{"formula": "LaAuSb", "sg": "P63/mmc", "case": "Sn substituting for Sb, 1 in 12", "xc": "BEEF-vdW", "remark": "doubtful: it includes the strain energy of another functional's geometry", "ΔE_sub [eV]": 0.59}
{"formula": "(100) CsAsF4 surface", "sg": "C2, #5", "case": "19.0 Å thick", "xc": "HSEsol+SOC", "ionization potential (IP) [eV]": 7.72}
{"formula": "Ba8Bi5Se", "sg": "I-4, #82", "case": "neutral missing Bi atom (site 2 of 2), 28-site supercell, all Δμ = 0 relative to the elemental phases", "xc": "HSE", "remark": "doubtful: it includes the strain energy of another functional's geometry", "E_f [eV]": 1.19}
{"formula": "Y2Zr2N3", "sg": "C2/m, #12", "xc": "PET-OMat-S (machine-learned potential)", "formation energy per atom [eV/atom]": -1.57}
{"formula": "(10-10) CrRhAs surface", "sg": "P-62m, #189", "case": "11.1 Å thick", "xc": "GGA-PBEsol", "remark": "not the ground state", "surface energy per unit area [J/m²]": 1.62}
{"formula": "(100) ScNi2B2C surface", "sg": "I4/mmm, #139", "case": "6.7 Å thick", "xc": "DFT-LDA", "WF [eV]": 4.55}
{"formula": "SnGeTe2", "sg": "Pmc21, #26", "case": "nanosheet, number of layers: 1", "xc": "HSE", "remark": "doubtful", "ionization potential (IP) [eV]": 4.25}
{"formula": "(100) Rb2CrCl4 surface", "sg": "I4/mmm, #139", "case": "12.4 Å thick", "xc": "HSE12s", "total magnetic moment per atom [μB/atom]": 0.57}
{"formula": "hexagonal Nb5Ge3", "case": "neutral native Ge interstitial, 32 atoms per supercell", "xc": "HSE", "DOS within ~0.4 eV of E_F [states/eV per atom]": 0.447}
{"formula": "CoNi2Sn4", "sg": "R-3m, #166", "case": "substitutional Zn on the Ni site, 1 out of 8", "xc": "MACE-MPA-0 (machine-learned potential)", "ΔE_sub [eV]": 0.54}
{"formula": "Ti4Ta3NbC8", "sg": "P-1, #2", "case": "substitutional B on the C site (site 4 of 4), 1 out of 16", "xc": "r²SCAN", "ΔE_sub [eV]": 0.59}
{"formula": "MgCd3S2Se2", "sg": "R3m", "case": "Ag substituting for Mg, 1 in 4", "xc": "r²SCAN", "remark": "doubtful: the moment doesn't fit the electron count, so bands are partly filled on this k-mesh", "total spin magnetic moment of the cell [Bohr magnetons]": 0.556, "largest local magnetic moment (spin contribution) [Bohr magnetons]": 0.143}
{"formula": "HfNiSi3", "sg": "Cmmm", "case": "(100) surface, 7.7 Å film", "xc": "r²SCAN", "mean distance to the closest neighbouring atom [angstrom]": 2.326, "separation of the film's two opposite outermost atomic planes [angstrom]": 6.103, "shortest interatomic contact [angstrom]": 2.158}
{"formula": "Cs2ScCl5", "sg": "P4/mmm", "case": "Se substituting for Cl (6-fold site), 1 in 20", "xc": "r²SCAN", "total spin magnetic moment of the cell [Bohr magnetons]": 1.001, "largest local magnetic moment (spin contribution) [Bohr magnetons]": 0.470}
{"formula": "Li3SbO4", "sg": "P2/c, #13", "xc": "HSE", "volume [Å³ per atom]": 9.4, "experimental value": "volume 9.49 Å³/atom (293 K, diffraction)"}
{"formula": "CaLa2Zn", "sg": "P4mm", "case": "(110) surface, 10.3 Å film", "xc": "PET-MAD-S 1.6 (machine-learned potential)", "surface energy per unit area [J/m²]": 0.69}